Computed values

formula & space group & method & volume [Å³ per atom] & measured \\
\hline
Ca2La3Ir2 & No. 12 & DFT-r2SCAN & 30.4 & - \\
ytterbium oxybromide & No. 129 & HSE06+D3(BJ) & 18.4 & volume 19.84 Å³/atom (diffraction) \\
Ba3Zn2P4 & C2/m & AM05 & 25.0 & - \\
B1 aluminum arsenide & - & GFN1-xTB (tight binding) & 16.5 & AlAs (F-43m): volume 22.67 Å³/atom (diffraction) \\
Co2PtNi9 & No. 164 & MACE-MPA-0 (machine-learned potential) & 11.4 & - \\
Co8Si & No. 139 & SevenNet-0 (machine-learned potential) & 10.8 & - \\
Ba6PtAs2 & C2/m & PET-MAD-S 1.6 (machine-learned potential) & 48.3 & - \\
Mg3NiO4 & No. 65 & DFT-PBEsol & 9.2 & - \\
Ga3NP2 & No. 44 & PET-OMAD-S (machine-learned potential) & 16.7 & - \\
silicon disulfide & No. 137 & MACE-MPA-0+D3(BJ) (machine-learned potential) & 20.4 & SiS2 (I-42d): volume 21.34 Å³/atom (diffraction) \\
AuCu5Sn6 & R-3 & MACE-MPA-0 (machine-learned potential) & 20.2 & - \\
Ga5Sb3Se3 & No. 25 & DFT-HSE06 & 28.3 & - \\
GaAlS3 & No. 161 & DFT-PBEsol & 17.6 & - \\
Mg2ZnS2Se & No. 36 & DFT-r2SCAN & 22.7 & - \\
NaLiMnI4 & No. 82 & PET-OMat-S (machine-learned potential) & 42.7 & - \\
Mg3Hg2STe4 & No. 8 & DFT-PBEsol & 31.7 & - \\